First-principles data

CuAuTi$_{2}$ [P4mm, #99], (110) face, 9.0 Å film by GGA-PBEsol -> work function 4.5 eV
tetragonal rutile vanadium dioxide, (001) face, 7.0 Å film by AM05 -> work function 4.6 eV [experimental value: VO2 (P21/c): work function 4.81 eV]
TiSe, (100) film, about 10 Å thick by GGA-PBE -> work function 4.7 eV
Pt$_{2}$Mo, film with its surfaces parallel to the (001) planes, about 12 Å thick by LDA -> work function 5.7 eV
Co$_{4}$Ir [C2/m, #12], (100) face, 3.6 Å film by GGA-PBE -> work function 4.6 eV
1H-AlCaSi [P$\bar{6}$m2, #187], (11$\bar{2}$0) face, 4.2 Å film by r²SCAN -> work function 3.9 eV
zirconium monosulfide [P6$_{3}$/mmc, #194], (10$\bar{1}$0) face, 11.6 Å film by r²SCAN -> work function 3.6 eV
body-centered cubic gold, (110) face, 4.6 Å film by GGA-PBEsol -> work function 5.5 eV [experimental value: Au (fcc, Fm-3m): work function 5.2 eV (single crystal, (110) face)]
yttrium dodecaboride [Fm$\bar{3}$m, #225], (001) face, 7.5 Å film by GGA-PBEsol -> work function 5.3 eV [experimental value: YB12 (Fm-3m): work function 4.59 eV (298 K)]
tungsten disilicide, film with its surfaces parallel to the (0001) planes, about 9 Å thick, with As for the outermost Si by GGA-PBE -> work function 4.2 eV
Ti$_{3}$Hf [Imm2, #44], (100) face, 6.0 Å film by GGA-PBE -> work function 2.6 eV
Sn$_{2}$Zn$_{2}$Ba, film with its surfaces parallel to the (100) planes, about 7 Å thick, with Na for the outermost Ba by WC -> work function 4.1 eV
indium, film with its surfaces parallel to the (001) planes, about 11 Å thick, with Al for the outermost In by GGA-PBEsol -> work function 4.3 eV
ZrNbCN [P4/mmm, #123], (110) face, 9.0 Å film by GGA-PBEsol -> work function 3.1 eV
TiHfGe$_{2}$Si$_{2}$ [F222, #22], (110) face, 8.7 Å film by LDA -> work function 4.3 eV
C40 TaSi2 [P6422], (0001) surface, 10.9 Å film by GGA-PBE -> work function 4.3 eV [experimental value: TaSi2 (P6222): work function 4.71 eV (298 K)]
Cd$_{2}$NF [R$\bar{3}$m, #166], (11$\bar{2}$0) face, 3.5 Å film by GGA-PBEsol -> work function 4.6 eV
SnNi$_{2}$Sc$_{2}$ [P4/mbm, #127], (100) face, 7.0 Å film by r²SCAN -> work function 3.5 eV
hexagonal NiMnGe [P6$_{3}$/mmc, #194], (11$\bar{2}$0) face, 8.2 Å film by GGA-PBE -> work function 4.6 eV
CoSO [P3m1, #156], atomically thin sheet, 1 layer by LDA (remark: doubtful) -> work function 5.4 eV
W$_{2}$Al [Fmmm, #69], (001) face, 13.1 Å film by GGA-PBE -> work function 5.5 eV
rhodium metal, film with its surfaces parallel to the (0001) planes, about 11 Å thick, with Pd for the outermost Rh by LDA -> work function 5.3 eV
TaSiC$_{2}$ [R3m, #160], (11$\bar{2}$0) face, 4.8 Å film by GGA-PBE -> work function 4.4 eV
C54-titanium disilicide, (010) face, 10.2 Å film by LDA -> work function 4.8 eV [experimental value: TiSi2 (Fddd): work function 4.1 eV]
GeSiC$_{2}$ [R3m, #160], (11$\bar{2}$0) face, 9.5 Å film by GGA-PBE -> work function 4.6 eV
hexagonal graphite (carbon), atomically thin sheet, 2 layers by r²SCAN (remark: doubtful) -> work function 4.3 eV [experimental value: C (graphene, P63/mmc): work function 4.5 eV (monolayer, UPS)]
ZnHgCu$_{2}$ [Pmmm, #47], (110) face, 6.4 Å film by GGA-PBEsol -> work function 4.7 eV
AuGa, (001) film, about 13 Å thick, with Al for the outermost Ga by RPBE -> work function 4.2 eV
C49 zirconium disilicide, (001) face, 7.3 Å film by r²SCAN+rVV10 -> work function 4.4 eV [experimental value: ZrSi2 (Cmcm): work function 3.95 eV]
Ta2CN [Imm2], (100) surface, 4.5 Å film by PW91 -> work function 3.7 eV
CoFe$_{3}$B$_{2}$ [Fmm2, #42], (110) face, 7.2 Å film by r²SCAN -> work function 4.1 eV
bcc iron, (111) face, 9.8 Å film by GGA-PBE -> work function 3.9 eV [experimental value: work function 4.81 eV (bcc, single crystal, (111) face, photoemission)]